BaCaZnTe3 (space group Pnma) by r2SCAN with the gap of HSE06, with independent particles => film's extinction coefficient k at 532 nm 0.00, film's refractive index n at 532 nm 2.84
beryllium zirconium chloride BeZr6Cl12 (space group R-3) by HSE => theoretical band gap 1.75 eV
CdZnSiTe4 (space group I-4) by r2SCAN+rVV10 => volume 31.8 Å³/atom
protactinium carbide Pa3C (space group Immm), (0 0 1) slab by r2SCAN+rVV10 => surface energy 1.77 J/m2
BaPd3Ti4O12 (space group I23) by r²SCAN => density 6.34 g/cm³, energy above competing phases 154 meV/atom, cohesive energy 5.75 eV/atom
bismuth molybdenum telluride Bi2Mo3Te3 (space group P2_1/m) by r2SCAN, intrinsic part, bands filled at 300 K => spin Hall conductivity in r2SCAN 184 ħ/e S/cm, spin Hall conductivity in r2SCAN with the spin along its own flow 121 ħ/e S/cm
VMo7 (space group P4/mmm) by linear response in r2SCAN => electron-phonon coupling λ 0.33
Sc4Pd3AuHg4 (space group P4mm) by r²SCAN => shear modulus 43 GPa, Young's modulus 113 GPa
magnesium antimonide Mg3Sb2 (space group I-42d) by r2SCAN+rVV10 => volume 29.2 Å³/atom; vs measured: Mg3Sb2 (P-3m1): volume = 26.18 Å³/atom (diffraction)
cobalt beryllium silicide Co2Be9Si (space group P-4m2) by r²SCAN => volume 8.1 Å³/atom
strontium bismuth antimonide Sr11Bi4Sb6 (space group I4/mmm) by r2SCAN+rVV10 => net moment 0.00 μB/atom
intermetallic Na2MgSn (space group P6_3/mmc) by r²SCAN => net moment 0.00 μB/atom
Ag3Sn2Ge3P6 (space group I-43m), carriers: electrons by HSE => electron mass in HSE06, in the lightest direction 0.25 mₑ, electron mass in HSE06, in the heaviest direction 0.25 mₑ, assured density-of-states mass of the electrons in HSE06 0.77 mₑ, complexity factor of the electrons in HSE06 5.5, assured complexity factor of the electrons in HSE06 5.5, least vertical distance from the electrons' band to the next, near its edge, in HSE06 0.18 eV
CsCl-type CeAl by r²SCAN => theoretical band gap 0.00 eV
niobium vanadium silicide NbV2Si (space group P4_2/mmc), spin-orbit: if heavy by isotropic Eliashberg theory in r2SCAN => superconducting temperature by isotropic Eliashberg theory 16.8 K
ScMgTiB6 (space group P6mm) by isotropic Eliashberg theory in r2SCAN => superconducting temperature by isotropic Eliashberg theory in r2SCAN 0.0 K
CaGa2AlON3 (space group P3m1) by r²SCAN => electronic permittivity by r2SCAN 4.74
intermetallic BaSr4Ca (space group P-3m1) by r²SCAN => net moment 0.00 μB/atom
LiAgSe (space group R-3m) by r2SCAN+D4 => volume 19.9 Å³/atom
potassium titanium tantalum oxide KTiTaO5 (space group Pnma) by HSE => net moment 0.00 μB/atom
PF3 (space group Cmc2_1) by r2SCAN+rVV10 => volume 15.9 Å³/atom
dysprosium vanadium oxide Dy2V2O7 (space group Fd-3m) by r2SCAN+U => shear modulus 100 GPa, Young's modulus 259 GPa
SrThOs2Ir2B4 (space group F222) by r2SCAN, with independent particles => film's extinction coefficient k at 193 nm 1.82, film's refractive index n at 193 nm 2.07, thickness for an optical density of 3 at 193 nm 58 nm
strontium lanthanum nickel hydride SrLaNiH5 (space group P2_1/m) by Meep, on r2SCAN with the gap of HSE06 => wire-grid extinction ratio at 193 nm 29.2 dB, wire-grid transmittance at 193 nm 28 %
In5Ta5O4(CN2)F20 (space group P2), non-spin-polarized by HSE => energy of formation -2.63 eV/atom
tetragonal BaC2 by Meep, on r2SCAN with the gap of HSE06 => wire-grid extinction ratio at 193 nm 12.0 dB, wire-grid transmittance at 193 nm 50 %
lithium barium niobium phosphide Li3Ba2NbP4 (space group P-3m1) by HSE => theoretical least direct gap 0.79 eV, density 3.51 g/cm³, energy above competing phases 85 meV/atom
NbON (space group I4_1md) by SCAN => net moment 0.00 μB/atom
KSbS2 (space group C2/c), temperature: 600, bands: hse06, doping: 21 by Boltzmann transport with scattering in proportion to the density of states (r2SCAN's bands fitted to HSE06's, with spin-orbit coupling) => Seebeck coefficient with 10²¹ electrons per cm³ at 600 K, with scattering in proportion to the density of states -83 μV/K, Seebeck coefficient with 10²¹ holes per cm³ at 600 K, with scattering in proportion to the density of states 0.0 μV/K
AlAsO4 (space group Cmmm), temperature: 300 by r²SCAN => lattice thermal conductivity along c at 300 K by the Boltzmann equation in r2SCAN 69.16 W/(m K)
AgZn2AuO4 (space group C2/m), temperature: 300 by r²SCAN => lattice thermal conductivity in its best direction at 300 K by the Boltzmann equation in r2SCAN 26.90 W/(m K), mean lattice thermal conductivity with one isotope of each element at 300 K by the Boltzmann equation in r2SCAN 16.21 W/(m K), share of the heat-carrying phonons' scattering that is by four-phonon collisions at 300 K by the Boltzmann equation in r2SCAN 14.2 %, free path beyond which half of the heat is carried at 300 K by the Boltzmann equation in r2SCAN 32.2 nm, lattice thermal conductivity along a at 300 K by the Boltzmann equation in r2SCAN 10.25 W/(m K), lattice thermal conductivity along b at 300 K by the Boltzmann equation in r2SCAN 26.90 W/(m K)
Y2Si7O2 (space group R-3m) by r²SCAN => bulk modulus 105 GPa